Simulation summary

vdW-DF-C09 gives FeCr2S2Se2 (C2/m) a magnetic moment of 0.29 Bohr magnetons per atom. PBEsol predicts that SnGeS3Se (Ima2) (+1.5% biaxial strain in the (001) plane) has an average volume per atom of 22.6 Å^3/atom. LDA predicts that AgCu (P3m1) (remark: doubtful: it includes the strain energy of another functional's geometry) has a ΔE$_{f}$ of 0.11 eV atom⁻¹. SevenNet-l3i5 (machine-learned potential) predicts that lithium vanadium niobium oxide (Li$_{2}$VNbO$_{6}$) (P4/m, No. 83) (remark: without LO-TO splitting) has a highest Γ-point phonon frequency of 824 1/cm. PET-OMat-S+D3(BJ) (machine-learned potential) predicts that magnesium iodide (MgI$_{2}$) (R$\bar{3}$m, No. 166) ((0001) biaxial strain, ε = +3%) has an average volume per atom of 35.0 Å^3/atom. In experiments on unstrained MgI2 (P-3m1), the volume is 34.18 Å³/atom (150 K, diffraction). GW (G0W0 from PBE) predicts that t-HfO$_{2}$ has a calculated direct band gap of 6.138 eV. When HfO2 (phase not stated) is measured, the smallest direct gap is 5.9 eV. GW (G0W0 from PBEsol) predicts that ε-FeSi (P213) (+0.8% biaxial strain in the (001) plane) has a calculated direct band gap of 0.241 eV. In experiments on unstrained FeSi (cubic FeSi (B20), P213), the smallest direct gap is 0.07 eV (single crystal, 7 K, spectroscopic ellipsometry). r2SCAN gives TiSiC$_{2}$ (R3m, No. 160) ((0001) biaxial strain, ε = -2%) (remark: doubtful) a directionally averaged hole effective mass (harmonic mean) of 1.380 m₀. PET-MAD-S 1.6 (machine-learned potential) gives ε-SnAg$_{3}$ ((010) biaxial strain, ε = +1.5%) a strain-induced change in total energy of 2.334 meV atom⁻¹ and a direction-averaged in-plane stress σ$_{ip}$ (positive for tension) of 1.285 GPa. WC gives Au$_{2}$Ni$_{3}$Sn$_{2}$ intermetallic (Cm, No. 8) an electronic density of states near the Fermi level (within about 0.2 eV) of 0.657 states/eV per atom. PBEsol gives tetragonal Ba2TiMoO6 (P4/mmm) a ΔE$_{f}$ of -2.88 eV atom⁻¹. PBEsol predicts that MnCoPtCu (Pmmm) (remark: doubtful) has a magnetic moment of 1.22 Bohr magnetons per atom. r2SCAN predicts that gold silver germanide (Au$_{2}$AgGe) (P$\bar{6}$m2, No. 187) (remark: doubtful: it includes the strain energy of another functional's geometry) has a ΔE$_{f}$ of 0.14 eV atom⁻¹. SevenNet-0 (machine-learned potential) predicts that yttrium molybdenum silicide (YMoSi) (P4/nmm, No. 129) has a lowest zone-center optical phonon frequency (negative if imaginary) of 99.61 1/cm. r2SCAN gives magnesium zinc oxide (MgZnO$_{2}$) (Cmmm, No. 65) a calculated density of 4.092 g/cm3, an average nearest-neighbor distance of 1.946 Å, a lattice parameter along the a axis of 7.766 Å, a b-axis length of 7.781 Å, a c-axis length of 3.269 Å and an average nearest-neighbor distance at the 4-coordinate Mg site of 1.965 Å. PBE predicts that TaNb5 (P2/m) (on the lattice of TaW5) has an electronic density of states near the Fermi level (within about 0.2 eV) of 1.266 states/eV per atom. PBEsol gives Ga$_{3}$In$_{2}$YSc$_{3}$N$_{9}$ (P31m, No. 157) a conduction-band effective mass of 0.56 m₀. PBE gives HfSiC$_{2}$ (P6$_{3}$mc, No. 186) (remark: doubtful: it includes the strain energy of another functional's geometry) a ΔE$_{f}$ of -0.05 eV atom⁻¹. EAM (force field) gives FePtPdNi intermetallic (Pmmm, No. 47) ((001) biaxial strain, ε = -1.2%) an average volume per atom of 12.8 Å^3/atom. revTPSS gives Pd$_{3}$Fe intermetallic (R$\bar{3}$m, No. 166) an electronic density of states near the Fermi level (within about 0.2 eV) of 0.896 states/eV per atom, an average v$_{F}$ of 3.876 10⁵ m/s, a DOS spin polarization near E$_{F}$ of -33.90 % and a highest spin magnetic moment among all atomic sites of 3.038 μ_B. When Pd3Fe (Pm-3m) is measured, the ordered moment is 3 μB (for Fe, atomically ordered, neutron diffraction). PBE+U predicts that Eu$_{10}$RuAu$_{3}$ intermetallic (P6$_{3}$/mmc, No. 194) has a ΔE$_{f}$ of -0.30 eV atom⁻¹. PBEsol predicts that Ge5Si7 (P3m1) has a lattice parameter along the a axis of 3.899 Å, a c-axis length of 19.31 Å, a calculated density of 3.656 g/cm3 and an average nearest-neighbor distance of 2.381 Å. PBEsol gives chalcopyrite GaAgSe$_{2}$ (I$\bar{4}$2d, No. 122) a lattice parameter along the a axis of 5.924 Å, a c-axis length of 11.15 Å, a calculated density of 5.696 g/cm3, an average nearest-neighbor distance of 2.477 Å, a minimum first-shell distance around Ag of 2.600 Å and a longest Ag–neighbour distance in the first coordination sphere of 2.600 Å. Experiment gives it a = 5.99 Å (298 K) and a density of 5.84 g/cm³ (chalcopyrite, X-ray). r²SCAN+rVV10 gives sodium lanthanum zirconium oxide (Na$_{2}$La$_{2}$Zr$_{3}$O$_{10}$) (I4/mmm, No. 139) (pressurized to 2 GPa) a directionally averaged hole effective mass (harmonic mean) of 1.384 m₀.